Computed values

formula & space group & system & theory & result & measured \\
\hline
NbMo & Cmmm & - & DFT-PBEsol & average volume per atom 16 A^3/atom & - \\
KAuZrS3 & Cmcm & - & PET-OMAD-S+D3(BJ) (machine-learned potential) & B0 48 GPa & - \\
Cd2Hg3Zn3S8 & P3m1 & - & PW91 & calculated Eg (direct) 0.254 eV & - \\
body-centered cubic titanium & - & - & DFT-r2SCAN & net spin moment 1.4 μ_B/atom & - \\
Ti4V3N7 & C2/m & +1% uniaxial strain along [100] & GFN1-xTB (tight binding) & average volume per atom 8 A^3/atom & - \\
ZrTi7Si8 & Pmmm & - & DFT (LDA) & average volume per atom 14 A^3/atom & - \\
HfPtSi & F-43m & - & PET-MAD-S 1.6 (machine-learned potential) & average volume per atom 19 A^3/atom & HfPtSi (Pnma): volume 15.91 Å³/atom (diffraction) \\
W2GeSiO8 & Pmmm & - & DFT-PBE & formation energy -1.8 eV per atom & - \\
Li3Pt & Fm-3m & - & PET-MAD-S 1.6 (machine-learned potential) & average volume per atom 14 A^3/atom & - \\
Pb2SnTiO6 & Pmm2 & under +6.75% shear between [100] and [001] & DFT-HSE06 & calculated Eg (direct) 3.107 eV & - \\
C15 ZrV2 & Fd-3m & - & DFT-r2SCAN & average volume per atom 16 A^3/atom & volume 17.23 Å³/atom (diffraction) \\
IrNiSi & F-43m & - & DFT-r2SCAN & DOS near EF (about ±0.2 eV) 0.787 states/eV per atom; mean magnitude of the group velocity on the Fermi surface 3.739 10⁵ m/s & - \\